Calculations on La₂CdS₄ in Fd3̄m, no. 227 with optB88-vdW yield a lowest optical phonon at the zone centre (negative if imaginary) of 21.92 cm⁻¹.
Calculations on CuNi4FeS8 in F-43m with revPBE yield a density of states within about 0.4 eV of the Fermi level of 0.576 states/eV per atom.
With PBEsol, we obtain for Sr₂HfPbO₆ in I4/m, no. 87 a calculated smallest direct gap of 2.434 eV.
With PET-OMAD-S (machine-learned potential), we obtain for a two-dimensional crystal of In₃GaSe₃S (under an in-plane biaxial strain of -0.75%) a lowest optical phonon at the zone centre (negative if imaginary) of 35.97 cm⁻¹.
Calculations on Zr₂SiPb in Pmn2₁, no. 31 (uniaxial strain ∥ [010]: -3%, transverse dimensions constant) with PBEsol yield an energy relative to the unstrained cell of 10.10 meV/atom and a uniaxial stress, positive in tension of -5.388 GPa.
Calculations on YSc₂N₃ in P3̄m1, no. 164 with r2SCAN+rVV10 yield an elastic Debye temperature of 783.8 K.
Calculations on In5Ga3Te8 in C2 (+2.25% shear strain between [100] and [010]) with HSE06 yield a calculated band gap of 0.64 eV.
Calculations on wurtzite CdSe (uniaxial strain ∥ [112̄0]: +3%, transverse dimensions constant) with PBE yield an energy relative to the unstrained cell of 5.361 meV/atom and a uniaxial stress, positive in tension of 1.858 GPa.
Calculations on Li₄AgInSn₂ in R3̄m, no. 166 with PET-MAD-S 1.6 (machine-learned potential) yield a formation energy of -0.33 eV per atom.
Calculations on In₂AsSb in Pmn2₁, no. 31 with PBEsol yield a volume of 31.3 Å³ per atom.
Calculations on CuAl₂ in I4/mmm, no. 139 ((001) biaxial strain, ε = +2.4%) with r2SCAN yield a strain normal to the (001) plane of -2.116 %.
Calculations on HfTiSbP in P3m1 (P3m1 order with 25% unlike pairs) with r2SCAN yield a formation energy of -1.06 eV per atom.
With revTPSS, we obtain for a sheet of WMoSe4 an ionization potential of 5.27 eV.
With SevenNet-0 (machine-learned potential), we obtain for Al3Ni2 in P4/mmm a formation energy of -0.54 eV per atom. As measured, Al3Ni2 (P-3m1) has a formation enthalpy of -67.5 kcal/mol, or -0.585 eV/atom (298 K).
Calculations on B2 CoAl in Pm-3m with PBEsol yield a lattice constant a of 2.823 Å, a density of 6.343 g/cm³, a mean distance to the nearest neighbour of 2.445 Å and a shortest distance from Co to another atom of 2.445 Å. Experimentally, CoAl (Pm-3m) has a = 2.863 Å (B2) and a density of 6.04 g/cm³ (cubic, theoretical density).
With PBEsol, we obtain for CaSrO₄ in I422, no. 97 a mean electron effective mass of 0.74 electron masses.
Calculations on YScAlN₃ in Imm2, no. 44 with r2SCAN (remark: doubtful: it includes the strain energy of another functional's geometry) yield a formation energy of -1.67 eV per atom.
Calculations on CdS in P6₃mc, no. 186 (keeping the CdSe lattice) with WC yield a calculated band gap of 0.77 eV. In experiments on unstrained CdS (hexagonal, P63mc), the band gap is 2.53 eV.
With r2SCAN+SOC, we obtain for Sn3SiGe4 in P-43m (remark: doubtful) a density of states within about 0.2 eV of the Fermi level of 0.012 states/eV per atom.
Calculations on Zn₃Al₂O₆ in R3m, no. 160 with PBE yield a hole mass (harmonic mean over directions) of 1.345 m_e.
Calculations on Cr₂MoO₉ in Cmmm, no. 65 with CHGNet 0.3.0 (machine-learned potential) (remark: without LO-TO splitting) yield a highest zone-center phonon frequency of 625 cm⁻¹.
With LDA (VWN), we obtain for Ta₂WPtSi₄ in Pm, no. 6 a density of states within about 0.2 eV of the Fermi level of 0.592 states/eV per atom.
Calculations on Zr₂Ag in I4/mmm, no. 139 with PBEsol yield a resistivity times mean free path, ρλ (in the basal plane) of 14.65 10⁻¹⁶ Ω m² and a resistivity times mean free path, ρλ (along c) of 12.34 10⁻¹⁶ Ω m².
With LDA, we obtain for TaWC₂ in R3̄m, no. 166 (+3.38% shear deformation between [112̄0] and [0001]) a density of states within about 0.2 eV of the Fermi level of 0.376 states/eV per atom, a mean Fermi velocity of 7.437 10⁵ m/s, an energy relative to the unstrained cell of 10.51 meV/atom and a shear stress of 9.538 GPa.
With PET-MAD-S 1.6 (machine-learned potential), we obtain for LaPd₃Se₄ in Pm3̄n, no. 223 a volume of 22.0 Å³ per atom.
Calculations on SrFeO₂ in P4/mmm, no. 123 with PBEsol yield a net magnetic moment of 0.76 μB per atom.
Calculations on Mg2SSe in P-4m2 (-1% biaxial strain in the (001) plane) with GW (G0W0@LDA) yield a calculated smallest direct gap of 4.076 eV.
With PET-OMat-S (machine-learned potential), we obtain for AuAgCd₂ in Fm3̄m, no. 225 a formation energy of -0.14 eV per atom.
With RPBE, we obtain for ZnO in F4̄3m, no. 216 ((111) biaxial strain, ε = -1%) a calculated band gap of 0.66 eV. As measured, unstrained ZnO (zinc blende, F-43m) has a band gap of 3.27 eV.
Calculations on B2 RuHf in Pm-3m with PET-MAD-S 1.6 (machine-learned potential) (remark: without LO-TO splitting) yield a highest zone-center phonon frequency of 157 cm⁻¹.
Calculations on inverse perovskite Ba₃PbO with PBEsol yield a volume of 32.1 Å³ per atom. Experimentally, it has a volume of 32.54 Å³/atom (diffraction).
Calculations on Ta3Mo in P4/mmm (-0.75% biaxial strain in the (001) plane) with PBEsol yield a density of states within about 0.2 eV of the Fermi level of 1.080 states/eV per atom.